DFT results

- tetragonal GeO2(100) surface, 11.1 Å thick film: DFT-LDA calculated lowest direct bandgap 2.045 eV; vs measured: bulk GeO2 (rutile, P42/mnm): band gap 4.68 eV (10 K, optical absorption)